Simulation summary

crystal	symmetry	system	theory	mean atomic volume [Å3/atom]	experimental value
Mo3Nb6O38Se6	#5	-	HSE06+D3	14	-
Al4HLa2	#115	-	DFT-r2SCAN	21	-
ScHf10N12	P3m1	-	DFT-r2SCAN	12	-
SrIF	Pnma	-	DFT-r2SCAN	28	-
BeHgO2	#131	-	r²SCAN+rVV10	12	-
NpO3	#12	-	DFT-r2SCAN	14	-
DyGa6Zr	#225	-	DFT-r2SCAN	18	-
Pb4ThTl	#123	-	r²SCAN+rVV10	30	-
Ir2ScSi2	#139	-	DFT-PBEsol	15	-
F6GeZn	#148	-	DFT-r2SCAN	12	-
ILiO6Sr2	#12	-	DFT-r2SCAN	12	-
PdAsSe	P213	-	DFT-r2SCAN	19	volume = 18.87 Å³/atom (diffraction)
Os2Si2Th	#139	-	DFT-r2SCAN	17	-
Co5Ni3Sr2Th8	#25	non-spin-polarized	r²SCAN+rVV10	24	-
KAu5	P6/mmm	-	DFT-PBE	22	volume = 20.75 Å³/atom (diffraction)
GaPt3Rh2	#193	-	DFT-PBEsol	14	-